| Crystal | Symmetry | Functional | Remark | Cell volume per atom [Å3/atom] | experimental value |
|---|---|---|---|---|---|
| orthorhombic GdMnO3 | - | vdW-DF2 | - | 12.6 | volume 11.59 Å³/atom (diffraction) |
| tetragonal WOCl4 | I4 | B3LYP | it relaxed far from the starting structure | 47.1 | volume 23.94 Å³/atom (diffraction) |
| Er | P63/mmc | SCAN | - | 29.9 | volume 30.64 Å³/atom (diffraction) |
| matlockite-type BaClF | - | vdW-DF-cx | - | 22.7 | volume 23.25 Å³/atom (diffraction) |
| α-Zn3P2 | P4_2/nmc | r²SCAN-L | - | 18.4 | volume 18.59 Å³/atom (diffraction) |
| orthorhombic SrZrO3 | Pnma | LAK | - | 14.2 | volume 13.79 Å³/atom (diffraction) |
| monoclinic Cs2Hg3I8 | Cm | r²SCAN+rVV10 | - | 44.6 | volume 45.23 Å³/atom (294 K, diffraction) |
| tolbachite (CuCl2) | C2/m | vdW-DF2 | - | 24.3 | volume 21.92 Å³/atom (diffraction) |
| HgCr2S4 | Fd-3m | r²SCAN+D3 | D3 may have made this false | 19.1 | - |
| tetragonal LaPd2As2 | I4/mmm | HSEsol | - | 18.9 | - |
| sillenite Bi12GeO20 | - | rVV10 | - | 16.5 | volume 15.82 Å³/atom (diffraction) |
| BaHo2CuO5 | Pnma | r²SCAN+rVV10 | - | 13.3 | volume 13.67 Å³/atom (diffraction) |
| monoclinic Sm2O3 | C2/m | MACE-MPA-0 (a learned potential that was trained on PBE), at its own relaxed structure and not DFT's | - | 15.2 | volume 14.97 Å³/atom (diffraction) |
| orthorhombic perovskite LaInO3 | - | HSE06+D3 | - | 13.6 | volume 13.97 Å³/atom (295 K, diffraction) |
| rock-salt TbN | - | r²SCAN+rVV10 | - | 14.8 | volume 15.01 Å³/atom (diffraction) |
| NaV2O5 | Pmmn | RPBE | - | 13.9 | volume 12.25 Å³/atom (295 K, diffraction) |